First-principles data

Al2PAs (11-20) surface (R3m, No. 160), 3.9 Å film by HSE06@PBE -> E_vac − E_VBM 6.33 eV
Al2Ga2NAs3 (C2, No. 5) by rev-vdW-DF2 -> direction-averaged hole mass m_h (harmonic mean) 0.110 m_e
MgZnO2 (P3m1), P substituting for O (next to 3 Mg and 1 Zn), 1 in 18 by HSE06 -> calculated largest gap near E_F 1.415 eV, calculated occupied-unoccupied gap 0.000 eV, net magnetic moment of the simulation cell (spin only) 1 μ_B, largest atomic spin magnetic moment 0.331 μ_B [experiment: MgZnO2 (alloy, P63mc): band gap = 4.5 eV (film)]
LaIn3 (111) surface (Pm-3m, No. 221), 5.4 Å film by PBEsol -> γ_surf 0.84 J m-2
PbF4 (lead(IV) fluoride) (I4/mmm, No. 139), isolated sheet, 2 layers by r2SCAN+D3(BJ) -> conduction-band effective mass 0.83 m_e
1T-tantalum(IV) selenide, titanium-for-tantalum substitution, under -3% of biaxial strain in the (0001) plane, 1 in 9 by PBE+D3(BJ) -> substitutional energy -1.00 eV
Mg3STe2 (P3m1), (11-20) surface, 8.7 Å film by HSE06@PBE -> CBM depth below vacuum 3.06 eV
monoclinic zirconium(IV) oxide (P21/c, No. 14), nitrogen-for-oxygen substitution (4-fold site), 12.5% N by r2SCAN -> net magnetic moment of the simulation cell (spin only) 1 μ_B, largest atomic spin magnetic moment 0.517 μ_B
TiSiO4 (Cmmm), (100) surface, 15.7 Å film by PBE -> γ_surf 0.61 J m-2
MgScAlO4 (11-20) surface (R3m, No. 160), 8.2 Å film by HSE06 -> calculated lowest direct band-gap energy E_dir 5.041 eV
SnGe2 (P-3m1, No. 164), bismuth-for-tin substitution, 1 in 8 by PBE -> substitutional energy 0.50 eV
double perovskite Ba2NaOsO6, neutral oxygen monovacancy, 30-atom cell by HSE06 -> net magnetic moment of the simulation cell (spin only) 5 μ_B, largest atomic spin magnetic moment 0.767 μ_B